1. Al8 Pb1 (I4/mmm), same cell size and shape as Al8Ge: DFT (PBEsol) electronic density of states near the Fermi level (within about 0.2 eV) 0.403 states/eV per atom
2. Np1 Pt1 (Cmcm), +3% (001) biaxial strain: DFT (PBEsol) electronic density of states near the Fermi level (within about 0.2 eV) 3.972 states/eV per atom, average Fermi velocity 0.980 10⁵ m/s, near-EF spin polarization 84.89 %, max. atomic spin moment ms 3.414 Bohr magnetons, direction-averaged in-plane stress σip (positive for tension) 2.506 GPa
3. CuGaSiTe4 (I-4): rSCAN hole effective mass (harmonic mean over directions) 0.298 m0
4. TiRu3CN3 (P3m1): DFT (r2SCAN) volumetric mass density 8.202 g/cc, mean NN distance 2.011 angstrom, unit-cell parameter a 3.016 angstrom, unit-cell parameter c 10.41 angstrom, mean distance between the ruthenium site and the 6 closest atoms 2.207 angstrom
5. Co1 Fe1 Ni1 (Amm2), same cell size and shape as FePtNi: DFT (PBEsol) magnetic moment per atom 1.70 μB/atom [experiment: unstrained Fe0.3333Co0.3333Ni0.3333 (alloy, Fm-3m): saturation moment per atom = 1.7 μB (5 K, SQUID magnetometry)]
6. rocksalt zinc telluride (Fm-3m): DFT (PBEsol) electronic density of states near the Fermi level (within about 0.2 eV) 0.503 states/eV per atom, average Fermi velocity 6.766 10⁵ m/s, Voigt–Reuss–Hill shear modulus 23.62 GPa, E_VRH 63.24 GPa, C11 111.7 GPa, C12 42.09 GPa [experiment: ZnTe (F-43m): shear modulus = 23.4 GPa, Young's modulus = 61.1 GPa]
7. C1 S14 (R-3m), at a pressure of 3 GPa: HSE06+D3(BJ) volume 21.2 Å³/atom [experiment: C1 S14 (R-3m) at ambient pressure: volume = 25.30 Å³/atom (diffraction)]
8. Ni3 Pt1 V6 (Amm2), at a pressure of 8 GPa: DFT (PBEsol) electronic density of states near the Fermi level (within about 0.2 eV) 0.940 states/eV per atom
9. Cu1 Ir2 Zr3 (Cmmm): hybrid DFT (HSE06) electronic density of states near the Fermi level (within about 0.2 eV) 0.382 states/eV per atom
10. Fe3 Ge4 Ru1 Y2 (C222): DFT (r2SCAN) electronic density of states near the Fermi level (within about 0.2 eV) 0.656 states/eV per atom, near-EF spin polarization -33.10 %, max. atomic spin moment ms 2.159 Bohr magnetons
11. Ho1 I1 O4 Sb2 (P4/mmm): DD-PBE0 magnetic moment per atom 0.50 μB/atom
12. Ag2 Pd5 Te1 (I4mm), under uniaxial strain of +2.4% in the [001] direction: DFT (r2SCAN) calculated band gap Eg 0.00 eV
13. Bi1 Hg3 I3 (Pm), under uniaxial strain of -1.5% in the [010] direction: DFT (r2SCAN) unit-cell parameter a 7.573 angstrom, b-axis length 5.059 angstrom, unit-cell parameter c 7.627 angstrom, volumetric mass density 6.942 g/cc, mean NN distance 2.855 angstrom, minimum distance from Hg to its nearest neighbors 2.764 angstrom
14. C2 Hf3 S2 Ti1 (P-3m1): r²SCAN+rVV10 electronic density of states near the Fermi level (within about 0.4 eV) 0.214 states/eV per atom
15. Al1 Ga5 N6 (Pmm2): GFN1-xTB (tight binding) Voigt–Reuss–Hill shear modulus 54.05 GPa, E_VRH 137.0 GPa, Poisson's ratio (Voigt–Reuss–Hill average) 0.267, estimated Vickers hardness (empirical correlation) 8.161 GPa, speed of sound (longitudinal, polycrystalline) 5.853 km s⁻¹, transverse elastic wave velocity in the polycrystal 3.299 km s⁻¹
16. C1 Ge6 Si3 (I-4m2): PET-OMat-S (machine-learned potential) Voigt–Reuss–Hill shear modulus 52.76 GPa, E_VRH 128.7 GPa, C11 151.7 GPa, C12 29.71 GPa, C13 49.08 GPa, C33 129.8 GPa